Simulation summary

| Formula | Symmetry | Case | Theory | Calculated band gap [eV] | expt. |
|---|---|---|---|---|---|
| GeSb2Se2Te2 | R-3m | under an applied pressure of 1 GPa | DFT-PBEsol | 0.0 | - |
| Li2ZrN2 | P-3m1 | - | HSE06@PBE | 2.9 | - |
| lithium strontium orthosilicate | P3121 | under an applied pressure of 15 GPa | HSE06@PBE | 7.0 | - |
| Ga2AlP3 | Cc | +2.25% [001] uniaxial strain, lateral dimensions fixed | HSE06@PBE | 2.2 | - |
| WMo2VS8 | Pmm2 | -2.25% biaxial strain parallel to (100) | DFT (r2SCAN) | 0.0 | - |
| CaCuP | P63/mmc | +1% biaxial strain parallel to (0001) | DFT-PBEsol | 0.0 | CaCuP (hexagonal, planar Cu-P sheets, P63/mmc): optical gap 2.5 eV (film, optical transmission and reflection) |
| TiFe3B4 | Pm | in the MnFe3B4 lattice | DFT-PBE | 0.0 | - |
| GeSi2N4 | Pm | +1% biaxial strain parallel to (100) | HSE06@PBE | 4.9 | - |
| IrNi5Cu2Al8 | Cmmm | uniaxial [100] strain of +2.4% | DFT-PBE | 0.0 | - |
| Pb2AlTaO6 | P4/mmm | - | mBJ | 2.2 | - |
| InGaAl2P4 | R3m | -1% biaxial strain parallel to (0001) | hybrid DFT (HSE06) | 1.8 | - |
| Al2SeS | - | sheet | r2SCAN+D3(BJ) | 2.3 | - |
| magnesium titanium trioxide | P4mm | - | SCAN | 3.4 | MgTiO3 (R-3): band gap 3.7 eV (298 K) |
| Ba4SnZr5O15 | Cmmm | - | HSE06@PBE | 4.3 | - |
| Zr2GeSiO8 | I-4 | - | DFT (LDA) | 4.0 | - |
| Sb2OS2 | - | sheet, +4.8% uniaxial strain in its plane, at right angles to a shortest lattice vector, other dimensions held | hybrid DFT (HSE06) | 2.8 | - |